First-principles data

MgCd2ZnSe4 (No. 160), arsenic substituting for selenium (As_{Se}) (next to 3 Cd and 1 Mg), 25% As / LAK (remark: doubtful) / net spin magnetisation per cell: 0.306 Bohr magnetons / maximum local spin moment: 0.142 Bohr magnetons
Ni2Al5 (No. 139), zinc substituting for aluminum (Zn_{Al}) (4-fold site), 20% Zn / DFT-r2SCAN / DOS within ~0.4 eV of EF: 0.361 states/eV per atom
CsTlClBr (No. 99) / DFT-PBE / B0: 11 GPa
BST 50/50 (No. 8), neutral oxygen vacancy defect (Vac_{O}) (site 2 of 4), 30-atom cell / DFT-PBE / net spin magnetisation per cell: 0.000 Bohr magnetons / maximum local spin moment: 0.000 Bohr magnetons
Fe2CoPt2Mn2Ni (No. 12) / DFT-PBE / mean atomic volume: 13 A^3/atom
α-tungsten silicide, neutral antisite tungsten on the silicon sublattice (W_{Si}), under -1.2% of biaxial strain in the (001) plane, 27-atom cell / DFT-PBEsol (remark: doubtful) / DOS within ~0.4 eV of EF: 0.324 states/eV per atom
WMoSeTe3 (P21/m), sheet, 1 layer / rev-vdW-DF2 (remark: doubtful) / valence band maximum below the vacuum level: 4.9 eV
CrTaC2 (R-3m) / DFT-PBEsol / net magnetization: 0.4 μB/atom
CoNi6 (No. 12) / MEAM (force field) / mean atomic volume: 11 A^3/atom
InGaMgO4 (No. 160), antimony substituting for magnesium (Sb_{Mg}), 1 in 4 / DFT-PBE (remark: doubtful) / substitution energy: 5.5 eV
Ti2SeS (Imm2), (100) surface, 6.7 Å film / DFT-r2SCAN (remark: doubtful: it includes the strain energy of another functional's geometry) / specific surface energy: 1.4 J m-2
CaPd2As2 (No. 139), (100)-oriented surface, 8.6 Å film / DFT (LDA) (remark: doubtful) / DOS within ~0.2 eV of EF: 0.462 states/eV per atom
SnGeSSe (No. 11) / DFT (LDA) / hole effective mass mh* harmonically averaged over directions: 0.274 m₀
MnZnBr4 (No. 10), 2D sheet, 1 layer / DFT-HSE06 / net magnetization: 0.8 μB/atom
PtPdSi2 (No. 11), germanium substituting for silicon (Ge_{Si}) (site 1 of 2), under -3% of biaxial strain in the (010) plane (on the ordered crystal's own axes), 25% Ge / DFT-PBEsol / lattice parameter along the a axis: 5.376 Å / b-axis lattice constant: 3.742 Å / unit-cell edge length c: 5.799 Å / ⟨dNN⟩ (dopant site, 8-fold coordination): 2.627 Å / relative change in volume per atom: 1.614 %
SnSb2Se2Te2 (No. 160) / vdW-DF-cx / mean atomic volume: 29 A^3/atom
PdNiGeSi, (010)-cut slab, about 12 Å thick (on the ordered crystal's own axes), with V for the outermost Ge / DFT-PBE / net magnetization: 0.4 μB/atom
Fe3Co2Pt (No. 123), (110)-oriented surface, 5.9 Å film / DFT-r2SCAN / DOS within ~0.2 eV of EF: 0.599 states/eV per atom / spin polarization near the Fermi level: -46.56 % / maximum local spin moment: 3.208 Bohr magnetons
titanium(III) oxybromide (No. 59), 2D sheet, 2 layers / r2SCAN+D3(BJ) / electron work function: 4.8 eV
Sr4CuCoN4 (No. 12), (100)-oriented surface, 12.4 Å film / DFT-PBE (remark: doubtful: it includes the strain energy of another functional's geometry) / specific surface energy: 0.7 J m-2
ε-gallium monoselenide, neutral selenium self-interstitial (Se_{i}), 32-atom cell / DFT (LDA) / theoretical largest energy gap near the Fermi level: 0.358 eV / theoretical energy gap between occupied and unoccupied states: 0.358 eV; vs measured: undoped GaSe (P-6m2): band gap 2.03 eV (300 K, quoted from Bube 1960)
BaAlGe (No. 187), tin substituting for aluminum (Sn_{Al}), under +2.25% of biaxial strain in the (0001) plane (on the ordered crystal's own axes), 1 in 8 / DFT-PBE / substitution energy: 0.0 eV
3R-CuRhO2, neutral antisite copper on the rhodium sublattice (Cu_{Rh}), 28-atom cell / DFT-PBE / average displacement of first-nearest-neighbor atoms away from the defect site: 0.026 Å / maximum host-atom displacement: 0.096 Å
distrontium nitride (No. 166), boron substituting for nitrogen (B_{N}), 14.3% B / DFT-PBEsol / lattice parameter along the a axis: 3.863 Å / unit-cell edge length c: 20.69 Å / ⟨dNN⟩ (dopant site, 6-fold coordination): 2.761 Å / relative change in volume per atom: 3.413 %
ZrV2N3 (No. 164), (10-10)-oriented surface, 7.8 Å film / DFT-PBEsol / specific surface energy: 2.1 J m-2
Ga4AlPAs4 (No. 8), neutral antisite phosphorus on the arsenic sublattice (P_{As}) (site 1 of 4), 30-atom cell, from the pure elements / DFT-PBEsol / defect formation energy: -0.3 eV
InAlN2 (I-42d), Sn substituting for In, 1 in 8 / DFT-r2SCAN / substitution energy: 1.4 eV
Ta2VSi6 (No. 21), (001)-oriented surface, 19.6 Å film / PET-MAD-S 1.6 (machine-learned potential) / specific surface energy: 2.4 J m-2
Ti2PtPdSi2 (Pmn21), (100) surface, 7.6 Å film / optB86b-vdW / electron work function: 4.7 eV
WSTe (No. 6), 2D sheet, 2 layers / optB88-vdW (remark: doubtful) / electron work function: 4.2 eV
Fe2PtPd (I4/mmm), neutral Pd vacancy, 32-atom cell, from the pure elements / DFT-PBEsol / defect formation energy: 2.3 eV
body-centered cubic molybdenum / DFT-PBE / lattice parameter along the a axis: 3.161 Å / mass density: 10.09 g cm⁻³ / mean NN distance: 2.738 Å / smallest interatomic separation: 2.738 Å; vs measured: a = 3.147 Å (bcc, powder, 298 K, filings annealed 1000 C for 3 h), density 10.2 g/cm³ (bc cubic, 293 K)